Simulation summary

With SevenNet-l3i5+D3(BJ) (machine-learned potential), we obtain for C2H6Cd in P21/c an atomic volume of 11 Å^3/atom. Experiment gives C2H6Cd (P21/c) a volume of 11.16 Å³/atom (150 K, diffraction).
Calculations on Zr3PtNiAgAl3 in P-62c with DFT (PBEsol) yield an atomic volume of 17 Å^3/atom.
Calculations on C₇H₁₂Cl₆N₆O₆ in C2, No. 5 (P = 3 GPa) with r2SCAN+D4 yield an atomic volume of 10 Å^3/atom. Measurements on C7H12Cl6N6O6 (C2) at ambient pressure find a volume of 12.30 Å³/atom (295 K, diffraction).
Calculations on ordered Al₂SiSe₀.₅S₀.₅ in C2, No. 5 with HSE06 hybrid DFT yield an atomic volume of 22 Å^3/atom.